First-principles data

ordered Fe3Ge0.5Si0.5 in P4/mmm, No. 123 / GGA-PBEsol / volume 11.2 Å³/atom
Ca2Mn2N in P4/mmm, No. 123, biaxially strained by -1% in the (001) plane / CHGNet 0.3.0 (machine-learned potential) / volume 19.1 Å³/atom
PrBi2O4I in P4/mmm, No. 123, 8 GPa / GGA-PBEsol / volume 16.8 Å³/atom [lab value: PrBi2O4I (P4/mmm) at ambient pressure: volume 18.94 Å³/atom (diffraction)]
ordered LiTa0.5Nb0.5O3 in R-3, No. 148, +3% axial strain in the [11-20] direction / MACE-MPA-0 (machine-learned potential) / volume 11.2 Å³/atom
Sb2AlP3 in P3m1, No. 156 / GGA-PBEsol / volume 26.8 Å³/atom
RuMo in R-3m, No. 166 / GGA-PBE / volume 14.8 Å³/atom
PtNi3Si4 in Pm, No. 6 / SevenNet-0 (machine-learned potential) / volume 13.0 Å³/atom
GeAl2 in P-3m1 / GGA-PBE / volume 17.4 Å³/atom
Y3ScO6 in R3, No. 146 / MACE-MPA-0 (machine-learned potential) / volume 15.2 Å³/atom
Na2Be3S4 in P-6m2, No. 187, biaxially strained by -1.2% in the (0001) plane / GGA-PBEsol / volume 19.5 Å³/atom
ordered Ge0.25Si0.75O2 in C2, No. 5, -0.8% axial strain in the [010] direction / r²SCAN / volume 14.3 Å³/atom
W2MoVS8 in Pmm2, -3% biaxial strain in the (010) plane / GFN1-xTB (tight binding) / volume 15.8 Å³/atom
ordered Ge0.25Si0.75 in P2/m, No. 10, biaxially strained by +0.8% in the (001) plane / Tersoff (force field) / volume 20.9 Å³/atom
WReS3Se in P3m1, No. 156 / PBE+D3(BJ) / volume 18.0 Å³/atom
TaTiSi in F-43m, No. 216 / MS2 / volume 19.1 Å³/atom
ZrTaC2 in R-3m, No. 166 / GGA-PBE / volume 12.1 Å³/atom